Calculated properties

When Zr5Te6 (No. 164) is calculated with r2SCAN+rVV10, the theoretical VBM–CBM gap is 0.00 eV.

We ran DFT (r2SCAN) on TcCaO3 (No. 62) and found that its theoretical VBM–CBM gap is 1.36 eV.

When MoSr3O6 (No. 148) is calculated with DFT (r2SCAN), the theoretical VBM–CBM gap is 2.91 eV.

Experimentally, SrLi2GeS4 (I-42m) has a band gap of 3.75 eV (tetragonal). We ran DFT (r2SCAN) on SrLi2GeS4 (No. 121) and found that its theoretical VBM–CBM gap is 2.56 eV.

We ran r2SCAN+rVV10 on Mn2Ba3S6 (No. 139) and found that its theoretical VBM–CBM gap is 0.00 eV.

Experimentally, RhCuO2 (R-3m) has a band gap of 1.9 eV (3-layer polytype, powder, absorption edge in diffuse reflectance). When delafossite RhCuO2 is calculated with DFT (r2SCAN), the theoretical VBM–CBM gap is 0.99 eV.

We ran DFT (r2SCAN) on ZnMg2As2 (No. 156) and found that its theoretical VBM–CBM gap is 0.97 eV.

When spinel Ga2MgO4 is calculated with DFT (r2SCAN), the theoretical VBM–CBM gap is 4.11 eV.

We ran DFT (r2SCAN) on CrMg3N4 (No. 31) and found that its theoretical VBM–CBM gap is 2.03 eV.

We ran DFT (r2SCAN) on Ca2NbN3 (C2/c) and found that its theoretical VBM–CBM gap is 1.44 eV.

When ordered MgTe0.5Se0.5 (No. 8) is calculated with r2SCAN+rVV10, the theoretical VBM–CBM gap is 2.73 eV.

We ran DFT (r2SCAN) on NiV2Se4 (C2/m) and found that its theoretical VBM–CBM gap is 0.00 eV.

We ran DFT (r2SCAN) on Bi2CaO5 (No. 63) and found that its theoretical VBM–CBM gap is 0.00 eV.

In experiments on InSr2SbO6 (P21/c), the band gap is 4.2 eV (powder, diffuse reflectance). We ran DFT (r2SCAN) on InSr2SbO6 (No. 14) and found that its theoretical VBM–CBM gap is 2.64 eV.

We ran DFT (r2SCAN) on Sr6CaHfB6O18 (No. 148) and found that its theoretical VBM–CBM gap is 5.31 eV.

When Ba3B2S6 (No. 15) is calculated with r2SCAN+rVV10, the theoretical VBM–CBM gap is 2.42 eV.